Simulation summary

In4Se5S (Pm, no. 6), lattice parameters set to Sc4Se5S values; LMBJ; calculated smallest direct gap: 1.379 eV
anatase TiO2, +2% biaxial strain in (100), no Poisson relaxation; HSE; calculated smallest direct gap: 3.864 eV; vs lab value: unstrained TiO2 (anatase, I41/amd): smallest direct gap = 3.98 eV (experiment quoted from earlier work)
Sc3N (P63/mcm, no. 193); GGA-PBEsol; phonon-limited resistivity at 300 K: 45.4 μΩ cm
Au3VTe4 (P-43m, no. 215); GGA-PBEsol (remark: without LO-TO splitting); highest zone-center phonon frequency: 241 cm-1
Ta2MoCo (P4/mmm, no. 123); r²SCAN; lattice constant a: 3.173 Å; lattice constant c: 6.110 Å; density: 13.95 g/cm³; mean distance to the nearest neighbour: 2.703 Å
Sr2SbBr (R-3m, no. 166); r²SCAN; lattice constant a: 4.806 Å; lattice constant c: 22.27 Å; density: 4.215 g/cm³; mean distance to the nearest neighbour: 3.293 Å
ZrAgIn2 (P4/mmm, no. 123); HSE; formation energy: -0.31 eV/atom
GaAl2NAs2 (Cm); r²SCAN; density of states within about 0.4 eV of the Fermi level: 0.081 states/eV per atom
SrBi2HfO6 (R3, no. 146), external pressure of 3 GPa; HSE; calculated smallest direct gap: 4.292 eV
TiAuIn (F-43m, no. 216), +3% isotropic strain within the (001) plane; PBEsol on HSE06 bands+SOC; electron mobility at 300 K (mean over directions): 222.8 cm²/(V s); electron mobility at 300 K (in the strained plane, on average): 286.2 cm²/(V s); electron mobility at 300 K (normal to the strained plane): 95.78 cm²/(V s); hole mobility at 300 K (mean over directions): 59.79 cm²/(V s); hole mobility at 300 K (in the strained plane, on average): 53.69 cm²/(V s); hole mobility at 300 K (normal to the strained plane): 71.98 cm²/(V s)
FePt3 (P4/mmm, no. 123); GGA-PBEsol; volume: 14.3 Å³/atom; vs lab value: FePt3 (Pm-3m): volume = 14.42 Å³/atom (diffraction)
InGa2N3 (Imm2), +1% biaxial strain in the (100) plane; GGA-PBEsol; volume: 12.8 Å³/atom
LiZnPO4 (I-4, no. 82), -1% uniaxial deformation along [100]; optB88-vdW+U; volume: 11.6 Å³/atom; vs lab value: unstrained LiZnPO4 (Cc): volume = 11.97 Å³/atom (diffraction)
delta-Al3Ni2 (P-3m1); GAM; volume: 13.7 Å³/atom
W4CuAgAl6 (C2/m); GGA-PBEsol; elastic Debye temperature: 344.2 K
Zn3Hg3Se5Te (P3m1); r²SCAN; density: 6.782 g/cm³; mean distance to the nearest neighbour: 2.547 Å; lattice constant a: 4.214 Å; lattice constant c: 21.02 Å; mean distance from the Zn site to its 4 nearest neighbours: 2.530 Å
Ti4O (Pm-3m, no. 221); GGA-PBEsol (remark: without LO-TO splitting); highest zone-center phonon frequency: 585 cm-1
hexagonal InFeO3, external pressure of 12 GPa; DFT-LDA (remark: not the ground state); density of states within about 0.2 eV of the Fermi level: 0.651 states/eV per atom; spin polarisation near the Fermi level: -81.94 %; largest spin moment on one atom: 2.340 μB
Pb4CGe3 (Amm2, no. 38); r2SCAN+SOC; volume: 31.4 Å³/atom
Ti2Os (P-3m1, no. 164); r²SCAN; density of states within about 0.2 eV of the Fermi level: 0.492 states/eV per atom; spin polarisation near the Fermi level: 5.27 %; largest spin moment on one atom: 1.289 μB
NaAu2AlF6 (R-3); MS-B86bl (remark: doubtful); hole mass (harmonic mean over directions): 5.135 m_e
LaZn3Si (P4mm, no. 99); vdW-DF3-opt1; density of states within about 0.2 eV of the Fermi level: 0.327 states/eV per atom
LuScCu2O4 (P-3m1, no. 164); r²SCAN; lowest optical phonon at the zone centre (negative if imaginary): 39.45 cm⁻¹; mean electronic relative permittivity: 5.169; long-wavelength refractive index (mean over directions): 2.273; birefringence (extraordinary less ordinary index): -0.185
Sc3GeTe2 (Immm, no. 71); PET-OMAD-S (machine-learned potential); shear modulus (Hill average): 45.80 GPa; Young's modulus (Hill average): 112.5 GPa; Poisson's ratio (Hill average): 0.229; longitudinal speed of sound in a polycrystal: 4.843 km/s; transverse speed of sound in a polycrystal: 2.873 km/s; elastic Debye temperature: 332.7 K